DFT results

- BaMgPt2Zn in I-4m2, No. 119: HSE06 DOS within ~0.4 eV of EF 0.284 states/eV per atom
- Hf3TiBi4 in Pmmn, No. 59: LDA (remark: doubtful: it includes the strain energy of another functional's geometry) formation enthalpy -0.2 eV per atom
- zinc silicon nitride in R3m, No. 160, neutral Si self-interstitial (Si(i)), vs. pure elements, 28 atoms/cell: r2SCAN+D3(BJ) (remark: doubtful: a label or description may not fit the structure that was computed) energy of formation 3.4 eV
- SnSe in P21/m, sheet, 1 layer: rVV10 (remark: doubtful: the cells may differ in a second way, such as a distortion that only some of them made, so their differences needn't come from the stated change) electron affinity 3.6 eV [measured: SnSe (orthorhombic (GeS-type, Pnma)): electron affinity = 4.03 eV ((100) face, photoemission plus optical absorption)]
- monoclinic lanthanum vanadate, P at the O position (P(O)) (site 2 of 4), on 1 of 16 sublattice sites: PBEsol total spin moment per cell 1 μ_B, maximum local spin moment 0.303 μ_B
- Pd4Cu in I4/mmm, (110) surface, 7.7 Å film: r2SCAN+D3(BJ) DOS within ~0.2 eV of EF 1.456 states/eV per atom
- Ta4SnC2P(11-20) surface in P-6m2, No. 187, film thickness 8.1 Å: vdW-DF2 (remark: doubtful: it includes the strain energy of another functional's geometry) surface energy per unit area 1.8 J/m²
- L12 VRh3(1 1 1) surface, film thickness 8.7 Å: r2SCAN surface energy per unit area 2.4 J/m²